Calculated properties

* PuRh3 (Pm-3m), +3% biaxial strain in the (110) plane: HSE06 calculated band gap 0.00 eV; vs observed: unstrained PuRh3 (AuCu3 type, Pm-3m): band gap = 0 eV (metallic, no gap)
* UNi2 (Cmcm): r2SCAN calculated band gap 0.00 eV; vs observed: UNi2 (hexagonal Laves, P63/mmc): band gap = 0 eV (a metal, no gap)
* ZnHg3P8 (C2/m), -0.75% biaxial strain in the (100) plane: rVV10 calculated band gap 0.00 eV
* Ti9Cd3CN2 (P-3m1): HSEsol calculated band gap 0.00 eV
* Pd7Ge (Fm-3m), +2.4% biaxial strain in the (001) plane, other dimensions held: r2SCAN calculated band gap 0.00 eV
* 2H-NbSe2 (P63/mmc), -1% uniaxial strain along [11-20]: HISS calculated band gap 0.00 eV; vs observed: unstrained NbSe2 (P63/mmc): band gap = 0 eV (a metal, no gap)
* Te (Pm-3m), at 6 GPa: HSE06 calculated band gap 0.00 eV; vs observed: Te (phase not stated) at ambient pressure: band gap = 0.32 eV (linear extrapolation to 0 K, conductivity and Hall effect)
* Sc2Ti2O7 (Fd-3m), at 16 GPa: PBEsol calculated band gap 2.15 eV
* Sn4SeS3Te4 (Cm), +3.6% shear strain between [010] and [100]: r2SCAN+D3(BJ) calculated band gap 0.00 eV
* SnGe2C3Si2 (P1): SCAN calculated band gap 0.16 eV
* Y5LiIn4 (P4/mmm): SCAN calculated band gap 0.00 eV
* Au2Sn3Pb (Pn-3m): PBEsol calculated band gap 0.00 eV
* Co3N (P6322): HSE06 calculated band gap 0.00 eV
* CdSiO3 (R-3): GW (G0W0 from r2SCAN) calculated band gap 4.44 eV; vs observed: CdSiO3 (P21/c): band gap = 5.1 eV (powder, 10 K, synchrotron UV-VUV luminescence excitation edge)
* Ba2HfSnS6 (Pmn21): M05-2X calculated band gap 4.71 eV
* HfNiGa (P-62m), +3% biaxial strain in the (0001) plane: HSE06 calculated band gap 0.00 eV
* Ta6W5Al (Immm): PBEsol calculated band gap 0.00 eV
* Mg2NbO3 (C2/m): PBEsol+DMFT calculated band gap 0.00 eV
* ScTaN2O (Fmmm): mBEEF calculated band gap 1.20 eV
* CdBe3S3Se (Pmm2): mBEEF calculated band gap 3.38 eV
* Cr2B (Fddd), +3.6% biaxial strain in the (001) plane, other dimensions held: HSEsol calculated band gap 0.00 eV; vs observed: unstrained Cr2B (Fddd): band gap = 0 eV (a metal, no gap)
* dimagnesium tricarbide (Mg2C3) (Pnnm): r2SCAN calculated band gap 1.97 eV
* CaMgW4O10 (Amm2), on the lattice of CaMgV4O10: HSE06 calculated band gap 0.00 eV
* ZrTaNb (P3m1): sX-LDA calculated band gap 0.00 eV
* ZrSn2S6 (P-31m): r2SCAN+rVV10 calculated band gap 0.85 eV
* MgGeSe3 (Pnma): HSE06 calculated band gap 0.34 eV
* LiCdI3 (C2/m), +1.6% uniaxial strain along [100], other dimensions held: HSE06+D3 calculated band gap 3.66 eV
* hexalithium uranate (Li6UO6) (R-3m), +1% uniaxial strain along [1-100]: PBEsol+SOC calculated band gap 1.81 eV
* Cu2In3Sn2 (C2/m): optPBE-vdW calculated band gap 0.00 eV
* LaFe3O4 (Pm-3n): TM calculated band gap 0.00 eV
* C12H10Cl2HgN2O4 (P-1): HSE06+D3(BJ) calculated band gap 3.41 eV
* Cu4P2O9 (Pnma): r2SCAN+rVV10 calculated band gap 0.66 eV